{"compound": "SiO2", "space_group": "Ima2, No. 46", "system": "+1% uniaxial strain parallel to [100]", "observed": "unstrained SiO2 (P42/mnm): optical gap 8.75 eV (single crystal, 290 K, optical absorption threshold)", "method": "HSE06@PBE", "calculated smallest valence-to-conduction band gap at the same k-point [eV]": 7.704}
{"compound": "RuPtPd4Si6", "space_group": "I-42m", "method": "GGA-PBE", "remark": "doubtful: it includes the strain energy of another functional's geometry", "E_f [eV/atom]": -0.10}
{"compound": "Li2PbSi", "space_group": "P6_3/mmc, No. 194", "method": "GGA-PBE", "remark": "doubtful", "near-Fermi-level density of states (DOS, window half-width ≈ 0.2 eV) [states/eV per atom]": 0.364}
{"compound": "PbGe3", "space_group": "P-4m2, No. 115", "system": "same cell size and shape as SnGe3", "method": "DFT-LDA", "shear modulus (VRH average) [GPa]": 37.38, "E_Hill [GPa]": 94.57, "stiffness matrix element C11 [GPa]": 120.9, "stiffness matrix element C12 [GPa]": 32.14, "stiffness matrix element C13 [GPa]": 48.68, "stiffness matrix element C33 [GPa]": 102.7}
{"compound": "Ni2Ge", "space_group": "Pnma, No. 62", "system": "under biaxial strain of +0.75% in the (010) plane", "method": "GGA-PBE", "near-Fermi-level density of states (DOS, window half-width ≈ 0.4 eV) [states/eV per atom]": 0.490, "strain energy per atom [meV per atom]": 0.727, "mean in-plane stress σ_∥ (positive = tensile) [GPa]": 1.417}
{"compound": "TiRuIrAl", "space_group": "P4mm, No. 99", "system": "-1% uniaxial strain parallel to [110]", "method": "r²SCAN", "strain energy per atom [meV per atom]": 1.638, "uniaxial stress (tension positive) [GPa]": -3.265}
{"compound": "ordered SnS1.5Se0.5", "space_group": "Cm, No. 8", "system": "under 3 GPa", "method": "r2SCAN+rVV10", "calculated energy band gap [eV]": 0.91}
{"compound": "Sn5Si7", "space_group": "Cm, No. 8", "system": "under biaxial strain of +1% in the (001) plane", "method": "PET-OMAD-S (machine-learned potential)", "atomic volume [Å³ per atom]": 25.8}